Simulation summary

tetragonal MnCuZn6 [P4/mmm] was studied in r2SCAN, where its net moment equals 0.45 μB/atom.
PtNi2CuCo4 [P4mm] was studied in PBEsol+SOC, where its net moment equals 1.05 μB/atom.
Within HSE06, UPt4B [P6/mmm] (+1.5% biaxial strain in the (11-20) plane, other dimensions held) (remark: doubtful: the cells may be in different spin or electronic states, so their differences needn't come from the stated change) is found to have a net moment of 0.36 μB/atom.
Within HSE06, monoclinic Sr2YRuO6 (strontium yttrium ruthenate) [C2/m] is found to have a net moment of 0.30 μB/atom.
Within PBEsol+SOC, rhombohedral GdInSe2 [R-3m] is found to have a net moment of 1.74 μB/atom.
cubic C4H12Br4FeAs [F-43m] was studied in r2SCAN, where its net moment equals 0.23 μB/atom.
tetragonal Ca2FeMoO6 [I4/m] (lattice fixed to that of Sr2FeMoO6) was studied in PBEsol, where its net moment equals 0.40 μB/atom. In the lab, Ca2FeMoO6 (P21/c) shows a net moment of 0.36 μB/atom (give or take 0.1, with Fe on 4% of the Mo sites, at 5 K, by SQUID magnetometry, on a polycrystal).
cubic HfCo2Ga [Pm-3m] was studied in LDA, where its net moment equals 0.00 μB/atom. As measured, HfCo2Ga (Heusler) has a saturation moment per atom of 0.15 μB.
Within r2SCAN+rVV10, MnFeSe2F2 [Pm] is found to have a net moment of 1.32 μB/atom.
monoclinic MnFe4 [C2/m] was studied in PBEsol, where its net moment equals 1.85 μB/atom.
Within r2SCAN, rhombohedral TaV2CrN4 [R3m] (lattice fixed to that of TaNb2CrN4) is found to have a net moment of 0.80 μB/atom.
ZrV3S5Te3 [P3m1] (on the lattice of ZrMo3S5Te3) was studied in HSE06+D3(BJ), where its net moment equals 0.32 μB/atom.
Within r2SCAN, hexagonal MoClI3 [P63mc] (lattice fixed to that of HfClI3) is found to have a net moment of 0.40 μB/atom.
Within TM, trigonal Cr4Zn2CAs [P-3m1] is found to have a net moment of 0.16 μB/atom.
Within r2SCAN+D3(BJ), monoclinic VSSe [Cm] is found to have a net moment of 0.33 μB/atom.
Within LDA, hexagonal UPt2Sn [P63/mmc] is found to have a net moment of 0.27 μB/atom.